Calculated properties

Crystal & Space group & Method & Remark & Result & observed \\
\hline
monoclinic Al$_2$Si$_2$O$_7$ & C2/c, no. 15 & Boltzmann equation in r2SCAN+rVV10 & - & share of the lattice thermal conductivity that is tunnelling between modes at 300 K by the Boltzmann equation in r2SCAN 2.51 %; ratio of the best direction's lattice thermal conductivity to the worst's at 300 K by the Boltzmann equation in r2SCAN 1.17; lattice thermal conductivity in its worst direction at 300 K by the Boltzmann equation in r2SCAN 20.61 W/(m K); mean width of the phonons, as a share of their frequency, at 300 K by the Boltzmann equation in r2SCAN 0.74 %; mean lattice thermal conductivity at 300 K by the Boltzmann equation in r2SCAN 21.79 W/(m K); mean lattice thermal conductivity in r2SCAN with dispersion forces at 300 K in grains of 20 nm 6.15 W/(m K) & - \\
arsenopyrite-type RuSbTe & P21/c & Boltzmann equation in r2SCAN+rVV10 & - & share of the lattice thermal conductivity that is tunnelling between modes at 300 K by the Boltzmann equation in r2SCAN 0.51 %; ratio of the best direction's lattice thermal conductivity to the worst's at 300 K by the Boltzmann equation in r2SCAN 1.12; lattice thermal conductivity in its worst direction at 300 K by the Boltzmann equation in r2SCAN 17.73 W/(m K); mean width of the phonons, as a share of their frequency, at 300 K by the Boltzmann equation in r2SCAN 0.23 %; mean lattice thermal conductivity at 300 K by the Boltzmann equation in r2SCAN 19.02 W/(m K) & - \\
tetragonal ErOI & P4/nmm, no. 129 & Boltzmann equation in r2SCAN+rVV10 & - & share of the lattice thermal conductivity that is tunnelling between modes at 300 K by the Boltzmann equation in r2SCAN 1.54 %; ratio of the best direction's lattice thermal conductivity to the worst's at 300 K by the Boltzmann equation in r2SCAN 13.45; lattice thermal conductivity in its worst direction at 300 K by the Boltzmann equation in r2SCAN 0.68 W/(m K); mean width of the phonons, as a share of their frequency, at 300 K by the Boltzmann equation in r2SCAN 1.59 %; mean lattice thermal conductivity in r2SCAN with dispersion forces at 300 K 6.28 W/(m K) & - \\
PbTi2O6 & C2/m & Boltzmann equation in r2SCAN & - & share of the lattice thermal conductivity that is tunnelling between modes at 300 K by the Boltzmann equation in r2SCAN 8.80 %; ratio of the best direction's lattice thermal conductivity to the worst's at 300 K by the Boltzmann equation in r2SCAN 1.50; lattice thermal conductivity in its worst direction at 300 K by the Boltzmann equation in r2SCAN 4.78 W/(m K); mean width of the phonons, as a share of their frequency, at 300 K by the Boltzmann equation in r2SCAN 3.06 %; mean lattice thermal conductivity at 300 K by the Boltzmann equation in r2SCAN 5.70 W/(m K); mean lattice thermal conductivity in r2SCAN at 300 K in grains of 20 nm 3.06 W/(m K) & - \\
rhombohedral MoTe$_2$ & R3m, no. 160 & Boltzmann equation in r2SCAN+rVV10 & relaxed again to a volume 12% larger than its try's & share of the lattice thermal conductivity that is tunnelling between modes at 300 K by the Boltzmann equation in r2SCAN 0.11 %; ratio of the best direction's lattice thermal conductivity to the worst's at 300 K by the Boltzmann equation in r2SCAN 12.39; lattice thermal conductivity in its worst direction at 300 K by the Boltzmann equation in r2SCAN 2.09 W/(m K); mean width of the phonons, as a share of their frequency, at 300 K by the Boltzmann equation in r2SCAN 0.40 %; mean lattice thermal conductivity at 300 K by the Boltzmann equation in r2SCAN 17.95 W/(m K) & MoTe2 (P63/mmc): thermal conductivity = 19 W/(m K) (single crystal, in the basal plane, 300 K, beam-offset TDTR) \\
orthorhombic Sn$_2$Ga$_2$Se$_5$ & Pna2$_1$, no. 33 & Boltzmann equation in r2SCAN & - & share of the lattice thermal conductivity that is tunnelling between modes at 300 K by the Boltzmann equation in r2SCAN 14.12 %; ratio of the lattice thermal conductivity in r2SCAN at 300 K in the best direction to that in the worst 1.21; lattice thermal conductivity in r2SCAN at 300 K in the worst direction 0.93 W/(m K); mean width of the phonons, as a share of their frequency, in r2SCAN at 300 K 2.1 %; mean lattice thermal conductivity at 300 K by the Boltzmann equation in r2SCAN 1.01 W/(m K) & - \\
orthorhombic GeS & Pnma, no. 62 & Boltzmann equation in r2SCAN+D4 & - & share of the lattice thermal conductivity that is tunnelling between modes at 300 K by the Boltzmann equation in r2SCAN 2.00 %; mean lattice thermal conductivity at 300 K by the Boltzmann equation in r2SCAN 5.64 W/(m K); mean width of the phonons, as a share of their frequency, in r2SCAN with dispersion forces at 300 K 1.2 %; lattice thermal conductivity in its worst direction at 300 K by the Boltzmann equation in r2SCAN 1.83 W/(m K); ratio of the lattice thermal conductivity in r2SCAN with dispersion forces at 300 K in the best direction to that in the worst 5.93 & thermal conductivity = 2 W/(m K) (single crystal, 298 K, approximate) \\
orthorhombic PbK$_2$O$_3$ & Cmc2$_1$, no. 36 & Boltzmann equation in r2SCAN & - & share of the lattice thermal conductivity that is tunnelling between modes at 300 K by the Boltzmann equation in r2SCAN 14.87 %; ratio of the best direction's lattice thermal conductivity to the worst's at 300 K by the Boltzmann equation in r2SCAN 2.15; lattice thermal conductivity in its worst direction at 300 K by the Boltzmann equation in r2SCAN 1.21 W/(m K); mean width of the phonons, as a share of their frequency, at 300 K by the Boltzmann equation in r2SCAN 4.80 %; mean lattice thermal conductivity in r2SCAN at 300 K 1.73 W/(m K) & - \\
BiGaO3 & Pcca & Boltzmann equation in r2SCAN & - & share of the lattice thermal conductivity that is tunnelling between modes at 300 K by the Boltzmann equation in r2SCAN 15.58 %; ratio of the best direction's lattice thermal conductivity to the worst's at 300 K by the Boltzmann equation in r2SCAN 2.16; lattice thermal conductivity in its worst direction at 300 K by the Boltzmann equation in r2SCAN 1.86 W/(m K); mean width of the phonons, as a share of their frequency, in r2SCAN at 300 K 2.8 %; mean lattice thermal conductivity at 300 K by the Boltzmann equation in r2SCAN 2.99 W/(m K) & - \\
tetragonal MgAg$_2$GeTe$_4$ & I$\bar{4}$, no. 82 & Boltzmann equation in r2SCAN+rVV10 & - & share of the lattice thermal conductivity that is tunnelling between modes at 300 K by the Boltzmann equation in r2SCAN 9.39 %; ratio of the best direction's lattice thermal conductivity to the worst's at 300 K by the Boltzmann equation in r2SCAN 1.10; lattice thermal conductivity in its worst direction at 300 K by the Boltzmann equation in r2SCAN 0.84 W/(m K); mean width of the phonons, as a share of their frequency, at 300 K by the Boltzmann equation in r2SCAN 4.21 %; mean lattice thermal conductivity at 300 K by the Boltzmann equation in r2SCAN 0.90 W/(m K) & - \\
BiMoO4 & Cmcm & Boltzmann equation in r2SCAN & - & share of the lattice thermal conductivity that is tunnelling between modes at 300 K by the Boltzmann equation in r2SCAN 12.66 %; mean width of the phonons, as a share of their frequency, at 300 K by the Boltzmann equation in r2SCAN 3.27 % & - \\
CaGd2Te4 & P2/m & Boltzmann equation in r2SCAN+rVV10 & - & share of the lattice thermal conductivity that is tunnelling between modes at 300 K by the Boltzmann equation in r2SCAN 2.00 %; mean width of the phonons, as a share of their frequency, at 300 K by the Boltzmann equation in r2SCAN 1.20 % & - \\